Crystal, Space group, experiment, Functional, Result
AlI3, P21/c, -, SCAN, a 9.765 angstrom; b lattice parameter 6.242 angstrom; lattice parameter c 12.143 angstrom; β 108.03 °
perovskite KCuF3, I4/mcm, "a = 5.857, c = 7.849 Å", vdW-DF-cx, a 5.688 angstrom; lattice parameter c 8.039 angstrom
orthorhombic Rb2CuCl4, Cmce, "a = 15.534, b = 7.197, c = 7.187 Å (diffraction, on the paper's own axes)", HSE06+D3, a 15.424 angstrom; b lattice parameter 7.063 angstrom; lattice parameter c 7.063 angstrom
tetragonal La10OSe14, I4_1/acd, "a = 15.92, c = 21.065 Å (293 K, diffraction)", revPBE, a 16.124 angstrom; lattice parameter c 21.355 angstrom